* CdHgZn₂Te₄ (space group No. 160), zinc-site magnesium (Mg_Zn) (site 2 of 2), 1 in 8: HSE06 theoretical maximum gap around the Fermi energy 1.095 eV, theoretical HOMO-LUMO gap 1.095 eV
* CuHg₂GaSe₄ (space group No. 121): HSE03 theoretical maximum gap around the Fermi energy 0.308 eV, theoretical HOMO-LUMO gap 0.308 eV
* InGaAl₂O₆ (space group No. 160), indium-site silicon (Si_In), 1 in 4: r2SCAN theoretical maximum gap around the Fermi energy 2.963 eV, theoretical HOMO-LUMO gap 0.000 eV
* Hf₃ZrS₂Se₆, neutral hafnium vacancy (V_Hf) (site 1 of 3) in a sheet, 36-atom cell: r2SCAN (remark: doubtful: the cell, or its vacuum, may be too small for this result) theoretical maximum gap around the Fermi energy 1.236 eV, theoretical HOMO-LUMO gap 0.000 eV
* MgZnGa4O8 (space group C2/m), neutral Ga vacancy (4-fold site), 28-atom cell: PBEsol theoretical maximum gap around the Fermi energy 1.637 eV, theoretical HOMO-LUMO gap 0.000 eV [lab value: undoped Zn0.5Mg0.5Ga2O4 (alloy, spinel, Fd-3m): optical gap 4.75 eV (single crystal, pseudo-direct, optical absorption)]
* barium trisulfide (space group No. 18), barium-site lanthanum (La_Ba) (10-fold site), 1 in 8: r2SCAN (remark: doubtful) theoretical maximum gap around the Fermi energy 0.844 eV [lab value: BaS3 (P-421m): band gap 2.51 eV (nanostructure, diffuse reflectance)]
* BeHg₃S₄ (space group No. 8), neutral sulfur vacancy (V_S) (site 4 of 4), 32-atom cell: r2SCAN theoretical maximum gap around the Fermi energy 1.502 eV, theoretical HOMO-LUMO gap 1.502 eV
* Cs₂SeF₄Cl₂ (space group No. 87), chlorine-site oxygen (O_Cl), 1 in 8: PBE0 (remark: doubtful) theoretical maximum gap around the Fermi energy 2.481 eV